At the r2SCAN meta-GGA level, MgAg2 (space group Immm) (-0.75% uniaxial strain along [001]) shows a theoretical band gap of 0.00 eV.
According to GGA-PBEsol, MnP-type CrP (space group Pnma) has an a-axis lattice constant of 5.288 Å, a b lattice parameter of 3.024 Å, a cell parameter along the c axis of 5.898 Å, a crystal density of 5.843 g/cm³, a mean nearest-neighbour (NN) spacing of 2.286 Å and a closest interatomic contact involving chromium of 2.286 Å. In the lab, it shows a = 5.36, b = 3.11, c = 6.02 Å (on the paper's own axes) and a density of 5.49 g/cm³ (X-ray).